{"formula": "tetragonal Ti2FeIr2PdAl2", "sg": "P-4m2", "case": "ruthenium substituting for iridium (8-fold site), 1 of 8 replaced", "xc": "PBEsol", "density of states within about 0.4 eV of the Fermi level [states/eV per atom]": 0.506, "spin polarisation near the Fermi level [%]": 20.07, "net spin moment of the cell [μB]": 1.537, "largest spin moment on one atom [μB]": 0.530}
{"formula": "monoclinic Co2TeO3Cl2", "sg": "P21/m", "case": "ultrathin sheet, 1 monolayer", "xc": "HSE06", "calculated band gap [eV]": 3.28}
{"formula": "tetragonal Ge", "sg": "P42/mnm", "case": "neutral germanium vacancy (site 2 of 2), 48-atom supercell, referenced to the pure elements", "xc": "HSE06", "remark": "doubtful: it includes the strain energy of another functional's geometry", "formation energy [eV]": 3.35}
{"formula": "cubic Cs2RbAlCl6", "sg": "Fm-3m", "xc": "revPBE0", "calculated widest gap near the Fermi level [eV]": 6.711, "calculated gap between filled and empty levels [eV]": 6.711}
{"formula": "monoclinic BiSeCl", "sg": "P21/m", "xc": "MACE-MPA-0+D3(BJ) (machine-learned potential)", "shear modulus (Hill average) [GPa]": 8.76, "Young's modulus (Hill average) [GPa]": 22.73, "Poisson's ratio (Hill average)": 0.298}
{"formula": "cubic HfZrRuRh", "sg": "F-43m", "xc": "HSE06", "remark": "doubtful: it includes the strain energy of another functional's geometry", "formation energy [eV per atom]": -0.92}
{"formula": "(100) monoclinic ZrNbNiSi2 surface", "sg": "C2/m", "case": "8.7 Å thick", "xc": "optB88-vdW", "remark": "doubtful: it includes the strain energy of another functional's geometry", "surface energy [J/m²]": 2.67}
{"formula": "Y2S3", "sg": "Pnma", "case": "(010) surface, 7.7 Å film", "xc": "r²SCAN+D3(BJ)", "calculated smallest direct gap [eV]": 2.347, "measured": "bulk Y2S3 (monoclinic, P21/m): band gap 2.58 eV"}
{"formula": "Zn3SSe2", "sg": "Cm", "case": "Te substituting for Se (site 1 of 4), 1 in 12", "xc": "r²SCAN", "lattice constant a [Å]": 14.68, "lattice constant b [Å]": 3.952, "lattice constant c [Å]": 9.436, "mean distance from the doped site to its 4 nearest neighbours [Å]": 2.579, "change in volume per atom [%]": 1.390}
{"formula": "Ba6PtS5", "sg": "C2/m", "case": "neutral Ba vacancy (site 2 of 2), 36-atom cell, from the pure elements", "xc": "LDA", "remark": "doubtful: it includes the strain energy of another functional's geometry", "formation energy [eV]": 7.86}
{"formula": "orthorhombic Ga2Al3N5", "sg": "Imm2", "xc": "r²SCAN", "calculated widest gap near the Fermi level [eV]": 3.602, "calculated gap between filled and empty levels [eV]": 3.602, "measured": "Al0.6Ga0.4N (alloy, wurtzite, P63mc): band gap 4.72 eV (film, 295 K, optical transmission)"}
{"formula": "cubic Ca6Si2NF", "sg": "Fm-3m", "xc": "HSE06", "onset of strong absorption (10 per μm) [eV]": 1.475, "reflectance at 589 nm [%]": 33.40, "refractive index at 589 nm": 3.426, "extinction coefficient at 589 nm": 0.994, "refractive index at 193 nm": 0.953, "extinction coefficient at 193 nm": 1.688}
{"formula": "monoclinic Na4MgSi2Se6", "sg": "C2", "xc": "optB86b-vdW", "calculated widest gap near the Fermi level [eV]": 2.837, "calculated gap between filled and empty levels [eV]": 2.837, "measured": "band gap 2.85 eV (monoclinic)"}
{"formula": "MnNiSe2O8", "sg": "P-3m1", "case": "neutral Mn-on-Se antisite, 36-atom cell", "xc": "r²SCAN+rVV10", "remark": "not the ground state", "net spin moment of the cell [μB]": 22, "largest spin moment on one atom [μB]": 4.392}
{"formula": "orthorhombic Mg2Cd2SeTe3", "sg": "Amm2", "xc": "PET-OMAD-S+D3(BJ) (machine-learned potential)", "shear modulus (Hill average) [GPa]": 11.14, "Young's modulus (Hill average) [GPa]": 30.78, "highest zone-centre vibration of the computed cell [cm⁻¹]": 286.8, "energy of mixing from Cd4SeTe3 and Mg4SeTe3 in the Amm2 structure [meV/atom]": 5.062, "Poisson's ratio (Hill average)": 0.382, "longitudinal speed of sound in a polycrystal [km/s]": 3.435}
{"formula": "(11-20) trigonal PtCu2 surface", "sg": "P-3m1", "case": "4.0 Å thick", "xc": "r²SCAN", "surface energy [J/m²]": 2.00}